Simulation summary

Formula, Symmetry, observed, Method, Cell volume per atom [Å^3/atom]
NaCl-type NTh, -, volume = 17.07 Å³/atom (diffraction), PBE, 17.3
wurtzite ZnS, P63mc, volume = 19.81 Å³/atom (diffraction), LAK, 20.4